DFT results

Ag$_{7}$Cu$_{2}$ [C2/m] / HISS / average volume per atom: 16.5 Å³ per atom
MoPdSe4 [P21/c] / SevenNet-l3i5 (machine-learned potential) / average volume per atom: 20.3 Å³ per atom
ZnGeP$_{2}$ [C2] / DFT (PBEsol) / average volume per atom: 19.7 Å³ per atom; vs observed: ZnGeP2 (I-42d): volume = 20.05 Å³/atom (diffraction)
Ti$_{2}$Pt$_{3}$ [Cmcm] / DFT (r2SCAN) / average volume per atom: 15.6 Å³ per atom
β-MoSi$_{2}$ / optB86b-vdW / average volume per atom: 13.5 Å³ per atom; vs observed: MoSi2 (I4/mmm): volume = 13.42 Å³/atom (diffraction)
Ta3V2Ni [Cmmm] / DFT (r2SCAN) / average volume per atom: 15.2 Å³ per atom
Zr$_{3}$RuZn$_{2}$ [P4/mmm] / PET-OMAD-S (machine-learned potential) / average volume per atom: 17.5 Å³ per atom
FePd$_{2}$Al$_{4}$ [R-3m] / DFT (PBEsol) / average volume per atom: 14.5 Å³ per atom